First-principles data

We ran r2SCAN+U on Ti6Nb17WO36 (P1) and found that its V/N is 13.1 Å^3/atom. When GdHg2Sn (P4/mmm) is calculated with r²SCAN, the V/N is 24.4 Å^3/atom. When CsYS4 (P4/nbm) is calculated with r2SCAN+rVV10, the V/N is 25.2 Å^3/atom. When Mo20ZnB11 (P422) (non-spin-polarized) is calculated with r²SCAN, the V/N is 12.0 Å^3/atom. When Sr (Pm-3m) (non-spin-polarized) is calculated with r2SCAN+rVV10, the V/N is 57.1 Å^3/atom. Measurements on Sr (Fm-3m) find a volume of 56.32 Å³/atom (diffraction). When Gd3YTa12O36 (Cm) is calculated with r²SCAN, the V/N is 12.5 Å^3/atom. We ran HSE06 on SrZnO2 (Pnma) and found that its V/N is 13.8 Å^3/atom. In the lab, it shows a volume of 13.90 Å³/atom (diffraction). We ran r²SCAN on Nb2Tc (I4/mmm) and found that its V/N is 16.7 Å^3/atom. We ran r²SCAN on K3AlSe3 (P21/c) and found that its V/N is 31.2 Å^3/atom. We ran r2SCAN+rVV10 on WOs3 (P63/mmc) and found that its V/N is 14.3 Å^3/atom. When Sc6Se5S (C2/m) is calculated with r²SCAN, the V/N is 20.1 Å^3/atom. We ran r²SCAN on ScZrMnNi3 (R3m) and found that its V/N is 14.2 Å^3/atom. When Ti3Si2 (P4/mbm) is calculated with r²SCAN, the V/N is 15.1 Å^3/atom. We ran optB86b-vdW on Nb2Se (P4/nmm) and found that its V/N is 18.9 Å^3/atom. Experimentally, Nb2Se (C2/m) has a volume of 18.51 Å³/atom (diffraction). We ran r²SCAN on MnFe5Al6 (Cmmm) and found that its V/N is 13.0 Å^3/atom. We ran r2SCANh on Mg2CdTe3 (Cc) and found that its V/N is 34.1 Å^3/atom. We ran HSE06+D3 on CaPb15O16 (Cm) and found that its V/N is 18.2 Å^3/atom. When Hf16Mo16C31F (R3m) (non-spin-polarized) is calculated with r²SCAN, the V/N is 11.5 Å^3/atom. When ZrTiInN (P63mc) is calculated with r²SCAN, the V/N is 15.9 Å^3/atom. We ran r2SCANh on Bi17Sc6GaO36 (P1) and found that its V/N is 15.7 Å^3/atom. When Cs2SnO3 (Cmcm) is calculated with HSE06, the V/N is 21.5 Å^3/atom. When TaNb5C6 (C2/m) is calculated with r²SCAN, the V/N is 11.2 Å^3/atom. When SnSiO3 (P2/c) is calculated with r2SCAN+rVV10, the V/N is 14.5 Å^3/atom. When Zr3SiN (Cmcm) is calculated with r2SCAN+rVV10, the V/N is 16.5 Å^3/atom. We ran HSEsol on Cu2BeSnTe4 (I-4) and found that its V/N is 26.3 Å^3/atom. When Y16InRu15O48 (P-1) is calculated with r²SCAN, the V/N is 11.5 Å^3/atom. When AuIn3 (P42/n) is calculated with r²SCAN, the V/N is 23.5 Å^3/atom. We ran r2SCAN+rVV10 on Cs4AuCl (P2/m) and found that its V/N is 64.4 Å^3/atom. When ordered HgTe0.2S0.8 (I-4m2) is calculated with r2SCAN+rVV10, the V/N is 27.3 Å^3/atom. We ran r²SCAN on ordered Bi2Zr0.125Ti1.875O7 (P-1) and found that its V/N is 12.9 Å^3/atom. We ran r2SCAN+rVV10 on Zr4TiSiSb2 (I4/mcm) and found that its V/N is 20.0 Å^3/atom. We ran r2SCAN+rVV10 on Ta3S4 (P63/m) and found that its V/N is 18.9 Å^3/atom.